Q: What does PET-MAD-S 1.6 (machine-learned potential) give for Bi3Te2S2 in C2/m (remark: doubtful: it relaxed to a cell whose proportions differ from the given one's by over 8%)?
A: The incompressibility is 27 GPa.

Task: estimate the PBEsol result for MgGa2Te4 in Ama2.
Answer: computed direct gap E_g,dir 0.234 eV

Task: estimate the PBEsol result for Hf6NiGa2 in P-62m (-0.5% uniaxial strain along [0001]).
Answer: volume 19 Å^3/atom

Task: estimate the PBEsol result for 2H-YCuO2 in P63/mmc (remark: doubtful).
Answer: hole eff. mass (directional harmonic avg.) 1.630 m0

Task: estimate the r2SCAN result for Mo4Pt5Pd in P4/mmm.
Answer: volume 15 Å^3/atom

Q: What does HSEsol+SOC give for ScTa5 in Cm (at 1 GPa)?
A: The computed VBM–CBM gap is 0.0 eV.

Task: estimate the r2SCAN result for LiScPdGe in P-43m (-0.5% biaxial strain in the (111) plane) (remark: doubtful: the cells may differ in a second way, such as a distortion that only some of them made, so their differences needn't come from the stated change).
Answer: minimum distance from Ge to its nearest neighbors 2.483 Å and longest Ge bond length in the first coordination shell 2.934 Å

Q: What does PBEsol give for FeRh4In5 in P4/mmm?
A: The density of electronic states g(E) within roughly 0.2 eV on either side of the Fermi level is 0.647 states/eV per atom, the spin polarization P close to the Fermi level is -37.19 % and the highest spin magnetic moment among all atomic sites is 2.149 μ_B.

Task: estimate the rVV10 result for Pd2PTe3 in P-3m1 (remark: doubtful: it includes the strain energy of another functional's geometry).
Answer: E_f -0.1 eV/atom

Q: What does RPA@r2SCAN give for RbScSSe in R3m?
A: The E_f is -2.0 eV/atom.

Q: What does HSE06 give for InScN2 in P3m1?
A: The volume is 14 Å^3/atom.

Q: What does PBEsol give for BaCd2 in Cmmm (on the lattice of BaAg2)?
A: The density of electronic states g(E) within roughly 0.2 eV on either side of the Fermi level is 0.855 states/eV per atom and the avg. Fermi velocity v_F is 4.473 10⁵ m/s.

Q: What does PBEsol+D3(BJ) give for BeCd2SSe2 in Imm2 (in the BeZn2SSe2 lattice)?
A: The computed direct gap E_g,dir is 1.565 eV.

Q: What does HSE06 give for Cd2MgWO6 in P21/c (in the Ca2MgWO6 lattice)?
A: The computed VBM–CBM gap is 4.0 eV.

Task: estimate the MS-PBEl result for TiPdCuIn in F-43m.
Answer: E_f -0.4 eV/atom

Q: What does r2SCAN give for Sc4Al3Ge in Pmm2?
A: The density of electronic states g(E) within roughly 0.2 eV on either side of the Fermi level is 0.830 states/eV per atom.

Q: What does PBEsol give for a sheet of NpSeO5?
A: The unit-cell parameter a is 4.235 Å, the b lattice parameter is 9.562 Å, the mean NN distance is 1.732 Å and the thickness between the outermost atoms is 3.241 Å.

Task: estimate the rev-vdW-DF2 result for Hf3Ti2Se9Te in P3m1 (under 3 GPa).
Answer: ΔV/V_0 -7.502 %

As measured, BiFeO3 (perovskite) has a saturation moment per atom of 0.01 μB (in a saturating field, 5 K, weak ferromagnetism of canted antiferromagnet, epitaxial film, SQUID magnetometry).
Q: What does r2SCAN+rVV10 give for tetragonal BFO?
A: The net magnetization is 0.0 μB per atom.

Q: What does HSE06 give for Y5Zn3 in P63/mcm (remark: doubtful: it includes the strain energy of another functional's geometry)?
A: The E_f is -0.2 eV/atom.

Q: What does PET-OMat-S (machine-learned potential) give for Co5In2Ni in R3m (ε_biax = +1% in the (10-10) plane)?
A: The energy difference ΔE with respect to the unstrained lattice is 1.364 meV/atom and the avg. in-plane stress (+ = tension) is 1.612 GPa.

Q: What does PBEsol give for In4NSb3 in R3m (at 4.5 GPa)?
A: The density of electronic states g(E) within roughly 0.2 eV on either side of the Fermi level is 0.212 states/eV per atom.

Q: What does PET-OMat-S (machine-learned potential) give for Ru3Cu4 in R3m?
A: The elastic constant C44 is 67.82 GPa, the Poisson's ratio (Voigt–Reuss–Hill average) is 0.310, the speed of sound (longitudinal, polycrystalline) is 5.401 km/s, the transverse elastic wave velocity in the polycrystal is 2.832 km/s and the Debye temperature derived from elastic moduli is 401.5 K.

Q: What does EV93 give for CaAg2SnSe4 in I-42m?
A: The hole eff. mass (directional harmonic avg.) is 0.504 m0.

Q: What does r2SCAN give for AgCd2GaO4 in Fmm2?
A: The reflectance at 589 nm is 13.39 %, the RI at 589 nm is 2.038, the absorption index k at 589 nm is 0.427, the RI at 193 nm is 1.884 and the absorption index k at 193 nm is 0.589.

Q: What does PBEsol give for LuGaB2O6 in R-3 (-1.5% biaxial strain in the (0001) plane)?
A: The volume is 10 Å^3/atom.

Task: estimate the HSE06 result for magnesium sesquicarbide (Mg2C3) in Pnnm (under 3 GPa).
Answer: absorption edge at α = 10 μm⁻¹ 3.854 eV, reflectance at 589 nm 17.52 %, RI at 589 nm 2.440, absorption index k at 589 nm 0.000, RI at 193 nm 1.661 and absorption index k at 193 nm 1.552

Measurements on AgAlS2 (I-42d) at ambient pressure find a band gap of 3.13 eV (single crystal, room-temperature gap).
Task: estimate the vdW-DF-cx result for chalcopyrite AgAlS2 in I-42d (at 1 GPa).
Answer: computed VBM–CBM gap 2.1 eV

Q: What does CHGNet 0.3.0 (machine-learned potential) give for L10 NiFe (+2.25% axial strain along [110] at fixed cross-section) (remark: without LO-TO splitting)?
A: The highest phonon wavenumber at q = 0 (without LO–TO splitting) is 177 1/cm.

Q: What does PBEsol give for UAuGa in P63/mmc?
A: The E_f is -0.3 eV/atom.

Q: What does r2SCAN give for HfTiZr2O2 in P1?
A: The density of electronic states g(E) within roughly 0.4 eV on either side of the Fermi level is 0.325 states/eV per atom.

Q: What does HLE16 give for Pb2TiO4 in I4/mmm (in the Ca2TiO4 lattice)?
A: The computed VBM–CBM gap is 1.1 eV.